Calculated properties

indium(III) arsenate (InAsO4) (#141); PET-OMAD-S (machine-learned potential); bulk modulus B: 137 GPa
RhIr2Al4 (R-3m); r2SCAN; formation enthalpy: -0.98 eV atom⁻¹
Ti6AgSn2 (P-62m); PBEsol; formation enthalpy: -0.17 eV atom⁻¹
BaSrLa2Au8 (#71); r2SCAN (remark: without LO-TO splitting); ω_max(Γ): 129 cm^-1
manganese disilicide (MnSi2) (#180); AM05; density of states N(E) averaged over approximately E_F ± 0.2 eV: 0.445 states/eV per atom; spin polarization around the Fermi energy: 57.26 %; max. atomic spin moment m_s: 1.022 μB
Cu2TiS3 (#12), keeping the Cu2HfS3 lattice; HSE06; calculated band gap: 1.32 eV
wurtzite aluminum nitride, ε_[0001] = +1%, uniaxial; r2SCAN; mean atomic volume: 10.5 Å^3/atom; vs expt.: unstrained AlN (P63mc): volume = 10.43 Å³/atom (diffraction)
MoPt3 (Pm-3m); PBEsol+DMFT; largest paramagnetic-state d-shell local moment at long times: 0.843 μB; highest instantaneous on-site magnetic moment of the d electrons: 2.000 μB; quasiparticle mass enhancement 1/Z: 1.405
InAl4P4As (#160), ε_[1-100] = +1%, uniaxial; r2SCAN; a-axis lattice constant: 3.986 angstrom; unit cell dimension c: 48.49 angstrom; density: 3.168 g cm⁻³; average nearest-neighbour interatomic distance: 2.396 angstrom; minimum distance from In to its nearest neighbors: 2.493 angstrom; d_max from In to its first coordination shell: 2.555 angstrom
Cs3La3Te2S4 (#1); TM; formation enthalpy: -1.80 eV atom⁻¹
MoNAs (#12); PBEsol+DMFT; largest paramagnetic-state d-shell local moment at long times: 0.094 μB; highest instantaneous on-site magnetic moment of the d electrons: 1.726 μB; quasiparticle mass enhancement 1/Z: 1.087
In4AsPSb2 (Cm); r2SCAN (remark: doubtful: the gap is so narrow that the bands may be crossed or inverted); calculated lowest direct bandgap: 0.026 eV
TiWPtAl5 (#25); r2SCAN+rVV10; mean atomic volume: 15.0 Å^3/atom
B7NP6 (#119), ε_[001] = -1.2%, uniaxial; r2SCAN; elastic strain energy: 1.805 meV atom⁻¹; σ_uniaxial (tensile > 0): -4.287 GPa
Sc4Co (#87), biaxially strained by +1% in the (100) plane; MACE-MPA-0 (machine-learned potential) (remark: without LO-TO splitting); ω_max(Γ): 203 cm^-1
MgZn4Se5 (R3m); PET-OMAD-S+D3(BJ) (machine-learned potential); mean atomic volume: 22.3 Å^3/atom
NaY2AgSe4 (#10), ε_[010] = -3%, uniaxial; SevenNet-l3i5 (machine-learned potential); mean atomic volume: 25.0 Å^3/atom
NaHSe (P21/m); CAM-B3LYP; calculated lowest direct bandgap: 6.274 eV; shear modulus (VRH average): 5.91 GPa; Hill Young's modulus E_H: 15.92 GPa; Poisson's ratio ν_H in the Hill approximation: 0.347; longitudinal wave velocity of the polycrystalline aggregate: 2.964 km/s; isotropic aggregate V_S: 1.433 km/s
BaRh2AsP (#107); PBEsol; (ρλ)_ab: 13.82 10⁻¹⁶ Ω m²; ρλ along the c-axis: 15.80 10⁻¹⁶ Ω m²; Poisson's ratio ν_H in the Hill approximation: 0.272; longitudinal wave velocity of the polycrystalline aggregate: 4.552 km/s; isotropic aggregate V_S: 2.547 km/s; Debye temperature (elastic): 311.6 K
Nb3VZn2C2 (#156); optB88-vdW; density of states N(E) averaged over approximately E_F ± 0.2 eV: 0.481 states/eV per atom
Li2CoSnO4 (P2/m); SOGGA (remark: doubtful: it includes the strain energy of another functional's geometry); formation enthalpy: -1.57 eV atom⁻¹
Si2Se3S (C2); PET-OMAD-S+D3(BJ) (machine-learned potential) (remark: doubtful: it relaxed to a cell whose proportions differ from the given one's by over 8%); isotropic aggregate V_S: 2.227 km/s; Debye temperature (elastic): 259.9 K
SnGe2N4 (#74), biaxially strained by +1.5% in the (010) plane, cell otherwise fixed; HSE06; calculated lowest direct bandgap: 1.823 eV
MgCuGa (#189); PBEsol; bulk modulus B: 81 GPa
Zr3SeS5 (#146), biaxially strained by +1% in the (0001) plane; PET-OMAD-S+D3(BJ) (machine-learned potential); mean atomic volume: 21.1 Å^3/atom
CaMg2P2 (#164); PBEsol; conduction-band effective mass: 0.40 m₀
Al2VAsO8 (#216); HSE06; frequency of the highest optical mode at Γ in the computed cell: 1034 cm^-1; mixing energy relative to AlVO4 and AlAsO4 in the Fd-3m structure: 1.112 meV atom⁻¹
VGeO4 (I-4), -3% uniaxial strain along [001], other dimensions held; r2SCAN; max. atomic spin moment m_s: 0.796 μB; elastic strain energy: 2.755 meV atom⁻¹; σ_uniaxial (tensile > 0): -1.623 GPa
Ti3In (Pmmn); r2SCAN+rVV10; density of states N(E) averaged over approximately E_F ± 0.2 eV: 0.813 states/eV per atom
CsKLi4AsP (#25); PBEsol+D3(BJ); bulk modulus B: 25 GPa
Mg2CdZnSeS3 (Cm); PBEsol; shear modulus (VRH average): 19.97 GPa; Hill Young's modulus E_H: 53.95 GPa; frequency of the highest optical mode at Γ in the computed cell: 342.9 cm^-1; mixing energy relative to Mg2CdZnSe4 and Mg2CdZnS4 in the I-42m structure: 3.642 meV atom⁻¹; Poisson's ratio ν_H in the Hill approximation: 0.351; longitudinal wave velocity of the polycrystalline aggregate: 4.891 km/s
MgCuO2 (#67); LDA; calculated band gap: 0.00 eV